Compound	Symmetry	System	lab value	Method	Remark	Result
zinc-blende AlP	F-43m	-	-	PET-MAD-S 1.6+D3(BJ) (machine-learned potential)	-	volume 20.2 Å³ per atom
elemental rubidium	I4/mmm	-	Rb (Im-3m): volume 87.10 Å³/atom (5 K, diffraction)	AM05	doubtful	volume 73.0 Å³ per atom
NiCuSn	I4mm	on the lattice of NiCuAl	-	DFT (PBEsol)	-	density of states within about 0.2 eV of the Fermi level 0.326 states/eV per atom; mean Fermi velocity 7.191 10⁵ m/s; Drude plasma energy (mean over directions) 6.566 eV; Drude plasma energy (in the basal plane) 6.993 eV; Drude plasma energy (along c) 5.617 eV; resistivity times mean free path, ρλ (mean over directions) 9.214 10⁻¹⁶ Ω m²
AlGa<sub>2</sub>NAs<sub>2</sub>	I-4m2	-1% (001) biaxial strain	-	DFT (PBEsol)	-	lowest optical phonon at the zone centre (negative if imaginary) 68.67 cm⁻¹
ZnHgSeTe	Pmm2	-	-	DFT (PBEsol)	-	bulk modulus 51 GPa
NaCl-type scandium monosulphide	-	external pressure of 2.5 GPa	-	TPSS	-	density of states within about 0.2 eV of the Fermi level 0.504 states/eV per atom; mean Fermi velocity 7.566 10⁵ m/s
CaCd2P2	P-3m1	+2.4% biaxial strain in the (0001) plane	-	PET-OMAD-S (machine-learned potential)	-	energy relative to the unstrained cell 10.16 meV/atom; mean in-plane stress, positive in tension 3.041 GPa
L12 AlZr<sub>3</sub>	-	external pressure of 4 GPa	-	DFT (PBEsol)	-	density of states within about 0.2 eV of the Fermi level 0.691 states/eV per atom; mean Fermi velocity 3.601 10⁵ m/s; Drude plasma energy (mean over directions) 3.938 eV; resistivity times mean free path, ρλ (mean over directions) 14.07 10⁻¹⁶ Ω m²
NbSiAs	P4/nmm	-1% (001) biaxial strain	unstrained NbSiAs (P4/nmm): resistivity 410 μΩ cm (300 K)	DFT (PBEsol)	doubtful	resistivity at 300 K 35.4 μΩ cm
Al<sub>3</sub>InSb<sub>2</sub>As<sub>2</sub>	P-4m2	-	-	DFT (PBEsol)	-	density 4.474 g/cm³; mean distance to the nearest neighbour 2.575 Å; lattice constant a 4.264 Å; lattice constant c 12.02 Å; mean distance from the Sb site to its 4 nearest neighbours 2.648 Å
Mo<sub>2</sub>SbP	P-6m2	at the lattice parameters of Mo<sub>2</sub>AsP	-	DFT (PBEsol)	-	density of states within about 0.2 eV of the Fermi level 0.487 states/eV per atom; mean Fermi velocity 5.396 10⁵ m/s; Drude plasma energy (mean over directions) 5.338 eV; Drude plasma energy (in the basal plane) 4.943 eV; Drude plasma energy (along c) 6.050 eV; resistivity times mean free path, ρλ (mean over directions) 10.26 10⁻¹⁶ Ω m²
AlGaScN<sub>3</sub>	P3m1	at the lattice parameters of ScInAlN<sub>3</sub>	-	HSE03	-	calculated band gap 2.31 eV